Computed values

Nb4W2CoNi (R-3m) by r2SCAN => spin polarization P close to the Fermi level 1.90 %, largest on-site spin moment 1.633 Bohr magnetons
β-molybdenum digermanide (I4/mmm) by LDA (VWN) => N(E) within ~0.2 eV of EF 0.249 states/eV per atom, average Fermi velocity 3.870 10⁵ m/s
Ta2Co (I4/mcm), [110] axis strained uniaxially by -3% by PBEsol => volume 14.9 A^3/atom; vs experimental value: unstrained Ta2Co (I4/mcm): volume = 15.49 Å³/atom (diffraction)
C8H7ClO2Ru (P-1), +2% equibiaxial strain in (001) by optB88-vdW => computed VBM–CBM gap 2.65 eV
Sr4Ni3PdIn4 (Pm), +2% biaxial strain in the (010) plane, other dimensions held by r2SCAN (remark: doubtful) => strain-induced change in total energy 6.138 meV per atom
MnCdAl2 (I4/mmm) by PBEsol => length of lattice vector a 3.913 Å, c 8.010 Å, D_calc 5.992 g/cm³, mean nearest-neighbor separation 2.767 Å
Ag2SiS3 (Cc) by PET-OMat-S (machine-learned potential) => modulus of rigidity (Hill average) 15.31 GPa, VRH-averaged elastic modulus E 41.83 GPa, ν_VRH 0.366, vL (polycrystal) 4.094 km s⁻¹, transverse sound velocity vt of the polycrystalline aggregate 1.879 km s⁻¹, θD^el 226.0 K
Sn2Ge3Se2Te3 (Imm2), +3% uniaxial strain along [001] by HSE06 => computed direct band gap 0.281 eV, strain-induced change in total energy 1.969 meV per atom, σ (uniaxial, tension positive) 0.717 GPa
BaTa2S6 (C2/m), (100) in-plane biaxial strain of +2%, no out-of-plane cell relaxation by r2SCAN => electron effective mass m* 0.87 mₑ
V2Sn3S10 (C2/m), on the lattice of V2Sn3Se10 by r2SCAN+D3(BJ) => mean nearest-neighbor separation 2.442 Å, mean bond length between the S site and its 3 nearest neighbours 2.545 Å
chalcopyrite zinc germanium arsenide, [100] axis strained uniaxially by +1.6% by r2SCAN => strain-induced change in total energy 1.461 meV per atom, σ (uniaxial, tension positive) 1.314 GPa
TlAlF6 (R-3) by r2SCAN => electron effective mass m* 0.70 mₑ
Mo3Se4 (R-3m) by r2SCAN+rVV10 (remark: not the ground state) => bulk elastic modulus 55 GPa
Co2Ni3Pt3Al4 (Pm) by r2SCAN => shortest Pt nearest-neighbour distance 2.535 Å, distance from platinum to the furthest atom in its first coordination sphere 2.778 Å
C2H12In2N2 (P21/c) by r2SCAN+D4+SOC => volume 10.8 A^3/atom
NbCoNi2Si5 (Imm2) by PBEsol => N(E) within ~0.2 eV of EF 0.332 states/eV per atom